Computed values

1. filled β-cristobalite-type CsTaN2: r2SCAN average electron effective mass 0.48 m₀
2. Rb2Li2US4 (space group C2/m): r²SCAN+rVV10 energy above the hull (EAH) 0.0 meV atom⁻¹, E_coh 4.25 eV atom⁻¹, theoretical density 4.18 g/cc, formation energy E_f calculated with spin–orbit coupling (SOC) -1.671 eV atom⁻¹
3. La2NiPd3Ge4 (space group P-4m2, #115): r2SCAN 4d orbital population per Pd atom (occupied states) 9.2, centroid of the occupied Pd 4d PDOS (EF = 0) -3.75 eV, 4s orbital population per Ge atom (occupied states) 1.4, centroid of the occupied Ge 4s PDOS (EF = 0) -8.79 eV, 4p orbital population per Ge atom (occupied states) 2.8, centroid of the occupied Ge 4p PDOS (EF = 0) -3.10 eV
4. MgAg4As2 (space group R-3m, #166): r2SCAN elastic stiffness constant C11 108 GPa, elastic stiffness constant C12 98.8 GPa, elastic stiffness constant C13 56.1 GPa, elastic stiffness constant C33 82.1 GPa, elastic stiffness constant C44 9.0 GPa, elastic stiffness constant C14 5.8 GPa
5. Sc4AsTeSe2 (space group P2/m, #10): r2SCAN interband ε2 at 3 eV 6.0, interband ε2 at 5 eV 8.7
6. La11Ag4Al9 (space group Cmmm, #65): r2SCAN ωp 2.22 eV, root-mean-square Fermi velocity 3.00 ×10⁵ m/s, product of electrical resistivity ρ and carrier mean free path λ 32.1 ×10⁻¹⁶ Ω m², smallest principal plasma frequency 1.63 eV, maximum plasma frequency 2.99 eV, ρλ along the most favorable axis 18.0 ×10⁻¹⁶ Ω m²
7. kesterite Ag2ZnGeS4 (space group I-4): r2SCAN G 18.6 GPa, Young's modulus 50.9 GPa, Poisson coefficient 0.37, theoretical density 4.66 g/cc, B 65.5 GPa, universal elastic anisotropy index 0.69; vs experiment: Ag2ZnGeS4 (tetragonal): density 4.6799 g/cm³ (calculated from X-ray cell)
8. La2EuB10O19 (space group C2, #5): r2SCAN shortest B–O bond length 1.35 Å, shortest La–O bond length 2.32 Å, shortest Eu–O bond length 2.42 Å
9. La3NbO4Se2F2 (space group Pnma, #62): r2SCAN 5d orbital population per La atom (occupied states) 1.3, occupied La 5d band centre relative to the VBM -3.62 eV, 4f orbital population per La atom (occupied states) 0.2, occupied La 4f band centre relative to the VBM -2.70 eV, 4d orbital population per Nb atom (occupied states) 2.6, occupied Nb 4d band centre relative to the VBM -5.08 eV
10. CaLa2Ag3 (space group P4/mmm, #123): r2SCAN real part of the dielectric function at 633 nm -4.9, imaginary dielectric function ε2(633 nm) 10
11. Ba2Au3Ga (space group Fmmm): r2SCAN calculated band gap 0.00 eV
12. YbZn2Sb2 (space group P-3m1, #164): r²SCAN+rVV10 (remark: metallic, and in good metals electrons carry most of the heat) r²SCAN Wiedemann-Franz electronic thermal conductivity κel at 300 K 12 W/m·K, Pugh's ratio B/G 2.78, P-wave velocity VP 3.33 km s⁻¹, shear-wave speed cs 1.64 km s⁻¹, mean sound velocity vm 1.84 km s⁻¹, Debye temp. 189 K, minimum phonon thermal conductivity 0.44 W/m·K; vs experiment: Debye temperature 204 K (trigonal CaAl2Si2 type, calorimetric, specific heat)
13. Mg2Pd5Ag (space group I4/mmm): r2SCAN average volume per atom 15.5 Å³ per atom
14. HfTaW (space group Imma): r2SCAN magnitude of the Ta quadrupole coupling constant 582 MHz, maximum tantalum nuclear quadrupole resonance (NQR) frequency 123 MHz, Vzz at the W nucleus 5.76 ×10²¹ V/m², EFG asymmetry (W) 0.50
15. CrRhPt2 (space group I4/mmm, #139): r2SCAN mean imaginary part of the interband dielectric function from 800 to 2500 nm 65
16. Na2TlIn6 (space group R-3m, #166): r2SCAN average volume per atom 26.8 Å³ per atom
17. ordered HgTe0.5Se0.5 (space group P-4m2, #115): HSE06 bandgap calculated with spin–orbit coupling (SOC) 0.00 eV
18. La8Au2Zn (space group C2/m, #12): r2SCAN ωp 2.51 eV, root-mean-square Fermi velocity 2.70 ×10⁵ m/s, product of electrical resistivity ρ and carrier mean free path λ 22.8 ×10⁻¹⁶ Ω m², smallest principal plasma frequency 2.21 eV, maximum plasma frequency 2.71 eV, ρλ along the most favorable axis 20.1 ×10⁻¹⁶ Ω m²
19. RbGaSnTe3 (space group Cmcm, #63): r²SCAN+rVV10 average volume per atom 34.8 Å³ per atom
20. K2Pu2Br7 (space group Cmmm, #65): r²SCAN+rVV10 calculated band gap Eg of the nonmetallic spin channel 4.24 eV
21. CdBr2 (space group P6_3mc, #186): r²SCAN+rVV10 shifted to the HSE06 gap direct optical absorption onset E_onset at 1 μm⁻¹ 4.25 eV, calculated E_onset − Eg 0.19 eV, direct optical absorption onset E_onset at 10 μm⁻¹ 4.97 eV, direct absorption coefficient at 589 nm 0.00 per μm, ideal solar conversion efficiency of a 0.5 micron thick PV cell without phonon-assisted absorption 0.0 %
22. C19H15N3OS (space group P21): r²SCAN+rVV10 shortest C–H bond length 1.08 Å, shortest C–N bond length 1.17 Å, shortest C–O bond length 1.23 Å, first-neighbor distance r(C–C) 1.35 Å, shortest C–S bond length 1.74 Å
23. Ni2GaSe2S (space group Cc, #9): r2SCAN N_3d(EF) of Ni in states/(eV·Ni atom) 0.21, N_4s(EF) of Ga in states/(eV·Ga atom) 0.004, N_4p(EF) of Ga in states/(eV·Ga atom) 0.011, N_4p(EF) of Se in states/(eV·Se atom) 0.023, N_3p(EF) of S in states/(eV·S atom) 0.050
24. KBi(NO3)Cl3 (space group P21/c): r²SCAN shifted to the HSE06 gap with spin–orbit coupling direct optical absorption onset E_onset at 1 μm⁻¹ 4.17 eV, calculated E_onset − Eg 0.00 eV, direct optical absorption onset E_onset at 10 μm⁻¹ 4.41 eV, direct absorption coefficient at 589 nm 0.00 per μm, ideal solar conversion efficiency of a 0.5 micron thick PV cell without phonon-assisted absorption 0.0 %